Calculations on Y2TaNbO8 (P2) (+3% uniaxial strain along [010]) with SevenNet-0 (machine-learned potential) yield an energy relative to the unstrained cell of 3.014 meV/atom and a uniaxial stress, positive in tension of 2.225 GPa.
Calculations on ordered Ga0.5Al1.5O3 (R-3) with WC yield a calculated smallest direct gap of 4.707 eV. Measurements on Ga0.5Al1.5O3 (alloy, R-3c) find a band gap of 7.88 eV (film, XPS energy-loss onset).
Calculations on ordered Ge0.5Si0.5O2 (F-43m) (external pressure of 1.5 GPa) with GW (G0W0@LDA) yield a calculated band gap of 7.8 eV.
Calculations on GeSi3C3Sn (P3m1) ((0001) biaxial strain, ε = +2%) with r2SCAN yield a density of states within about 0.4 eV of the Fermi level of 0.102 states/eV per atom.